| compound | symmetry | system | measured | method | remark | result |
|---|---|---|---|---|---|---|
| AlInO3 | - | two-dimensional crystal | - | PBEsol+SOC | - | hole mass (harmonic mean over directions) 5.018 m_e |
| ZnMgNa2As2 | P-4m2 | - | - | DFT-PBEsol | - | computed band gap 0.52 eV |
| YGe2SbTe5 | P3m1 | (0001)-plane biaxial strain: +0.75% | - | rev-vdW-DF2 | - | energy relative to the unstrained cell 0.773 meV/atom; mean in-plane stress, positive in tension 0.567 GPa |
| CoRu2Hf3As3 | Amm2 | (001)-plane biaxial strain: -0.75% | - | DFT-PBE | - | lattice constant a 3.883 Å; lattice constant b 11.29 Å; lattice constant c 6.472 Å; density 11.96 g/cm³; mean distance to the nearest neighbour 2.540 Å; shortest distance from Ru to its first shell of neighbours 2.536 Å |
| ZrSnSr2O6 | Amm2 | - | - | DFT-PBE | - | mean electron effective mass 0.31 m_e |
| HfNb2TiO8 | Pm | - | - | DFT (r2SCAN) | - | lattice constant a 4.799 Å; lattice constant b 3.038 Å; lattice constant c 9.587 Å; density 6.417 g/cm³; mean distance to the nearest neighbour 1.994 Å; β of the conventional cell 90.04 ° |
| Mg2CdZn5Se8 | R3m | - | - | MS2 | - | hole mass (harmonic mean over directions) 0.488 m_e |
| Ga4PAs3 | Pc | - | GaP0.25As0.75 (alloy, F-43m): electron mass 0.15 m_e (5.7e+18 carriers per cm³, 300 K, n-type, reflectivity and Faraday rotation) | DFT (LDA) | - | mean electron effective mass 0.04 m_e |
| Ge2As2O5 | P-3m1 | with the lattice vectors of Ge2Sb2O5 | - | DFT (LDA) | doubtful | density of states within about 0.2 eV of the Fermi level 0.101 states/eV per atom |
| PtRh2 | R32 | - | - | DFT-PBEsol | - | formation energy 0.06 eV/atom |
| PbCsI3 | Pm-3m | with the lattice vectors of CsPbBr3 | - | DFT-PBE | - | Poisson's ratio (Hill average) 0.356 |
| Li2VBiO6 | R3 | - | - | MACE-MPA-0 (machine-learned potential) | - | lowest optical phonon at the zone centre (negative if imaginary) 114.3 cm⁻¹ |
| Ti3C2F | P-4m2 | - | - | WC | - | density of states within about 0.2 eV of the Fermi level 0.847 states/eV per atom |
| Sn2InAg | P-6m2 | - | - | MACE-MPA-0 (machine-learned potential) | without LO-TO splitting | highest zone-center phonon frequency 137 cm-1 |
| Hf2MoTi | Fm-3m | - | - | DFT-PBE | - | density 10.85 g/cm³; mean distance to the nearest neighbour 2.920 Å; lattice constant a 6.742 Å; mean distance from the Hf site to its 8 nearest neighbours 2.920 Å |
| MgSnN2 | R-3m | - | - | WC | - | mean electron effective mass 0.15 m_e |
| KYAu2Al2 | Cm | - | - | DFT-PBE | - | mean distance from the Y site to its 16 nearest neighbours 3.438 Å |
| Ir2Hf | Fd-3m | - | - | DFT (LDA) | without LO-TO splitting | highest zone-center phonon frequency 279 cm-1 |
| Ge2ZrSnO6 | R3m | (10-10)-plane biaxial strain: +2% | - | DFT-PBEsol | doubtful | hole mass (harmonic mean over directions) 2.027 m_e |
| Hg | P6/mmm | ε_[0001] = +0.8%, uniaxial | - | PBE+D3 | - | mean Fermi velocity 10.10 10⁵ m/s |
| GaS | - | two-dimensional crystal | - | DFT-PBEsol | - | mean electron effective mass 0.52 m_e |
| Al4Te2SeS | P3m1 | - | - | SevenNet-l3i5+D3(BJ) (machine-learned potential) | - | formation energy -0.48 eV/atom |
| Mo2WZrN4 | P-3m1 | (11-20)-plane biaxial strain: -1% | - | DFT-PBE | doubtful: the k-mesh, or the interpolation on it, may be too coarse | density of states within about 0.2 eV of the Fermi level 0.392 states/eV per atom |
| WSSe | P-6m2 | (0001)-plane biaxial strain: -2% | - | GFN1-xTB (tight binding) | - | energy relative to the unstrained cell 9.883 meV/atom; mean in-plane stress, positive in tension -4.700 GPa |
| RuCoCuAl3 | Amm2 | -1.2% uniaxial strain along [100] | - | DFT-PBE | - | longest distance from Cu to its first shell of neighbours 2.970 Å; mean transverse strain 0.439 % |
| PbZrBa2O6 | Fm-3m | - | - | DFT-PBEsol | - | static dielectric constant 48.9 |
| Heusler FeNi2Si | - | - | - | MACE-MPA-0 (machine-learned potential) | - | volume 11.4 Å³/atom |
| AlGaAsSb | P3m1 | - | - | DFT-PBE | - | computed band gap 0.19 eV |
| Na2Se | P63/mmc | on the lattice of Na2S | - | DFT (r2SCAN) | - | computed smallest direct gap 2.339 eV |
| As2O5 | Fdd2 | +1.2% biaxial strain in the (100) plane | - | DFT (LDA) | - | computed band gap 2.56 eV |
| InP | - | - | highest zone-centre phonon 304 cm⁻¹ (at room temperature, by Raman scattering, on a single crystal) | DFT (LDA) | without LO-TO splitting | highest zone-center phonon frequency 302 cm-1 |
| PtNbS4 | C2/m | P = 1.5 GPa | - | DFT (LDA) | - | volume 17.6 Å³/atom |